Calculated properties

formula	symmetry	case	functional	remark	result	observed
ordered Sn0.75Si0.25O2	No. 156	-	SevenNet-l3i5 (machine-learned potential)	-	volume per atom 25.9 Å^3/atom	-
ScCu2InO4	No. 164	-	GGA-PBEsol	-	E_form -1.81 eV/atom	-
Cd3HgS2Se2	No. 25	-	HSE06@PBE	-	calculated band gap 1.08 eV	-
ZrGeO4	I-4m2	+3% biaxial strain in the (110) plane, other dimensions held	r²SCAN	-	mean nearest-neighbor separation 1.966 Å; min. O–1NN distance 1.920 Å; longest O bond length in the first coordination shell 2.454 Å	-
alpha-quartz GeO2	No. 152	-	HSE06@PBE	-	calculated minimum direct band gap 5.354 eV	band gap 6.6 eV (hexagonal, quartz type)
monoclinic AlGaO3	C2/m	-	HSE06@PBE	-	calculated minimum direct band gap 5.144 eV	AlGaO3 (alloy, R-3c): band gap 6.45 eV (film, XPS energy-loss onset)
HfSiO4	No. 119	-	SevenNet-0 (machine-learned potential)	-	volume per atom 11.6 Å^3/atom	HfSiO4 (I41/amd): volume 10.73 Å³/atom (diffraction)
Ta3VC4	No. 47	using the Ta3NbC4 cell parameters	GGA-PBEsol	-	electronic DOS in a window of about ±0.2 eV centered on the Fermi energy 0.410 states/eV per atom	-
OsSnO	No. 31	(001) plane strained biaxially by +1.2%	GGA-PBEsol	doubtful: the gap is so narrow that the bands may be inverted	electron band mass 0.69 m0	-
rock-salt HfN	No. 225	-	AM05	-	electronic DOS in a window of about ±0.2 eV centered on the Fermi energy 0.295 states/eV per atom	-
perovskite SrTaNO2	I4/mcm	-2.4% biaxial strain in the (001) plane	GGA-PBEsol	-	hole effective mass (harmonic mean over directions) 0.376 m0; strain energy 18.16 meV per atom; mean biaxial stress (tension positive) -9.523 GPa	-
B-Ta2O5	C2/c	+0.75% biaxial strain in the (010) plane	PET-MAD-S 1.6 (machine-learned potential)	-	strain energy 1.087 meV per atom; mean biaxial stress (tension positive) 1.914 GPa	-
PtIr3Ge4	No. 6	-	PET-OMat-S (machine-learned potential)	-	volume per atom 16.2 Å^3/atom	-
Li2BiSbO4	Pmma	-	SevenNet-l3i5 (machine-learned potential)	-	E_form -1.44 eV/atom	-
Sr3Zr2S4Te3	No. 107	-	GGA-PBE	doubtful	electronic DOS in a window of about ±0.4 eV centered on the Fermi energy 0.213 states/eV per atom	-
Ag7In3	P3m1	-0.75% biaxial strain in the (0001) plane	PBE+D3(BJ)+SOC	-	electronic DOS in a window of about ±0.2 eV centered on the Fermi energy 0.328 states/eV per atom	-
Fe2Ni	P-3m1	-	MEAM (force field)	-	relative energy vs. the I4/mmm polymorph 53.19 meV per atom	-
C	-	2D form, uniaxial strain of +2% in the sheet plane, transverse to the shortest primitive vector, no Poisson relaxation	GFN1-xTB (tight binding)	-	strain energy 11.85 meV per atom; uniaxial stress as force per unit width (positive for tension) 7.137 N/m	-
Mo4S3Se5	P3m1	+0.8% biaxial strain in the (0001) plane	PBE+D3(BJ)	-	calculated band gap 0.44 eV	-
Zn4SSeTe2	No. 160	-	GGA-PBEsol	-	E_form -0.52 eV/atom	-
Co3ZnF8	No. 10	-	PET-OMat-S (machine-learned potential)	-	shear modulus (VRH average) 35.46 GPa; aggregate Young's modulus Y (VRH) 94.84 GPa; Poisson's ratio (Voigt–Reuss–Hill average) 0.337; longitudinal wave velocity of the polycrystalline aggregate 5.669 km s⁻¹; shear sound speed (polycrystalline) 2.809 km s⁻¹; Debye temperature (elastic) 408.4 K	-
FeGeSi	No. 69	(001) plane strained biaxially by +1.5%	GGA-PBEsol	-	longest Ge bond length in the first coordination shell 3.063 Å; strain perpendicular to the (001) plane -0.807 %	-
ordered Sn0.125Si0.875C	No. 6	applied [010]–[001] shear of +2.25%	HSE06@PBE	-	calculated minimum direct band gap 2.471 eV	-
W2MoS6	-	sheet, -1% biaxial strain in its plane	GFN1-xTB (tight binding)	-	electron band mass 0.53 m0	-
CaZn2PAs	P2/m	-	GGA-PBEsol	-	E_form -0.37 eV/atom	-
In3Al3P5As	No. 25	-	WC	doubtful	electron band mass 0.14 m0	-
ZrHf2NbN4	No. 65	uniaxial strain ε = +1.2% along [010]	GGA-PBE	-	electronic DOS in a window of about ±0.2 eV centered on the Fermi energy 0.366 states/eV per atom; strain energy 2.656 meV per atom; longitudinal stress in uniaxial tension (+) or compression (−) 6.120 GPa	-
BiSeCl	No. 62	applied [010]–[001] shear of +1.12%	PBE+D3(BJ)	-	mean nearest-neighbor separation 2.836 Å; min. Cl–1NN distance 2.939 Å; longest Cl bond length in the first coordination shell 2.952 Å	-
SnGeSi4N8	Pm	-2% biaxial strain in the (001) plane	GGA-PBE	-	volume per atom 11.6 Å^3/atom	-
Mn2P	No. 189	NSP calculation	r²SCAN	-	energy difference ΔE with respect to the ferromagnetically initialised state 590.0 meV per Mn atom	-
SiTeI2	C2/m	-	rev-vdW-DF2	doubtful	electronic DOS in a window of about ±0.2 eV centered on the Fermi energy 0.285 states/eV per atom	-
Co4AlSiO8	No. 216	uniaxial strain ε = -2.4% along [111]	GGA-PBE	-	magnetic moment 0.93 μB/atom	-